Computed values

r²SCAN+rVV10 gives rhombohedral FeNiSb2TiZr (R3m) a mean atomic volume of 17.8 Å³ per atom.
RPBE predicts that the monoclinic Cu2La2Ni (20-1) surface (C2/m) has an adsorption energy of atomic nitrogen at the GGA-RPBE level of -1.03 eV.
r2SCAN gives the (01-13) surface of Fe7Co2 (P-3m1) a surface energy of 2.61 J m-2.
r2SCAN gives Mn15Co21Zn2 (P-1) an enthalpy of formation of -0.10 eV per atom.
r2SCAN gives rhombohedral AlFe2V (R3m) an enthalpy of formation of -0.25 eV per atom.
r2SCAN predicts that trigonal AcCaI4MgP (P3m1) has a net spin moment of 0.00 Bohr magnetons per atom.
HSEsol predicts that monoclinic AuIn17S36Sb6 (Pm) has an enthalpy of formation of -0.53 eV per atom.
r2SCAN predicts that orthorhombic AuBi (Cmcm) has a mean atomic volume of 24.3 Å³ per atom.
r2SCAN predicts that ZnInAlSnN4 (Pc) has a shear modulus of elasticity of 79 GPa and an E of 204 GPa.
r²SCAN+rVV10 gives 4H-CSi an enthalpy of formation of -0.32 eV per atom. Experimentally, it has a formation enthalpy of -66.6 kJ/mol (4H).
PBEsol predicts that orthorhombic AlGeTa (Cmcm) has a shear modulus of elasticity of 90 GPa and an E of 223 GPa.
r2SCAN gives Nb9O21(PO4) (I-4) a ρ of 4.48 g cm⁻³, a decomposition energy ΔE_d (compound minus competing phases) of -8 meV atom⁻¹ and an E_coh per atom of 6.64 eV per atom.
r2SCAN predicts that monoclinic AsPd30Zn4 (C2/m) has a ρ of 11.33 g cm⁻³, a decomposition energy ΔE_d (compound minus competing phases) of 23 meV atom⁻¹, an E_coh per atom of 3.96 eV per atom and an electronic DOS g(E_F) of 1.01 per eV per atom.
r²SCAN+rVV10 gives In3SbSe3 (Pnma) a net spin moment of 0.00 Bohr magnetons per atom.
HSE06+D3 gives monoclinic F2Hg2O4S (C2/c) a calculated E_gap of 2.70 eV.
r²SCAN+U gives monoclinic CoO6Si2 (C2) a ρ of 2.87 g cm⁻³.
an estimate of Ce³⁺'s light (r²SCAN+U ΔSCF and a learned potential's force constants, scaled to measurement) gives LaLuO3 (Pnma) a predicted energy of the 5d–4f luminescence of Ce³⁺ of 3.53 eV.
HSEsol gives triclinic Be8Mg3SnTe12 (P1) a calculated E_g (with SOC) of 0.99 eV, a ρ of 4.87 g cm⁻³ and a decomposition energy ΔE_d (compound minus competing phases) of 91 meV atom⁻¹.
r2SCAN gives rhombohedral CoMnO6SbSc (R3) a ρ of 5.54 g cm⁻³, a decomposition energy ΔE_d (compound minus competing phases) of 63 meV atom⁻¹ and an E_coh per atom of 5.30 eV per atom.
derived from a search for surface states (r²SCAN) predicts that Mg2Al2GeTe3 (P21) has a semilocal E_g(surface)/E_g(bulk) of 97 %.
r2SCAN gives RhSn (P213) a mean atomic volume of 17.1 Å³ per atom. Experiment gives it a volume of 16.90 Å³/atom (diffraction).
band alignment in G0W0 (on r²SCAN's bands) gives the monoclinic La2MgO6Zr (010) surface (P21/c) (against: GaAs) an electron injection barrier from GaAs (G0W0) of 3.98 eV, a one-shot GW hole barrier ΔE_v from GaAs of 1.70 eV and a limiting energy barrier from GaAs calculated with one-shot GW of 1.70 eV.
r²SCANh predicts that orthorhombic BiHf15O48RhTi7 (Cmm2) has a calculated E_g (with SOC) of 2.07 eV and a decomposition energy ΔE_d (compound minus competing phases) of 61 meV atom⁻¹.
r2SCAN gives rhombohedral O14RhRu3Tl4 (R-3m) a ρ of 9.05 g cm⁻³, a decomposition energy ΔE_d (compound minus competing phases) of -14 meV atom⁻¹, an E_coh per atom of 4.31 eV per atom and an electronic DOS g(E_F) of 0.27 per eV per atom.
HSE06 predicts that stannite CdCu2SiTe4 (I-42m) has a calculated E_gap of 1.29 eV.
r2SCAN predicts that monoclinic O9Sr3W2 (C2/c) has a mean atomic volume of 12.9 Å³ per atom.
r2SCAN gives rhombohedral C2Nb3O2 (R-3m) an enthalpy of formation of -1.45 eV per atom.
DD-r²SCANH with spin-orbit coupling gives orthorhombic F4S3Zn5 (C2221) a calculated E_gap of 4.42 eV.
r2SCAN predicts that tetragonal Cu7Ni14RbTe2Zn5 (P4mm) (remark: the magnetic order is undecided) has a largest local moment of 0.75 μ_B, a J_s of 0.13 T, a spin polarization ratio at the Fermi energy (absolute value) of 31 % and a magnetic energy difference ΔE = E_other − E_FM (lowest-energy other order) of 0.0 meV per magnetic atom.
r2SCAN gives hexagonal Cd5In9Ni21Sb7 (P-6) a mean atomic volume of 17.0 Å³ per atom.
r2SCAN gives cubic Ni2Pd (Fd-3m) (elements: metals) a ΔE for the lowest-energy site swap of two unlike atoms of 0.64 eV.
r2SCAN predicts that Ca3BiCuTi3O12 (P1) has a ρ of 5.36 g cm⁻³, a decomposition energy ΔE_d (compound minus competing phases) of 46 meV atom⁻¹ and an E_coh per atom of 5.82 eV per atom.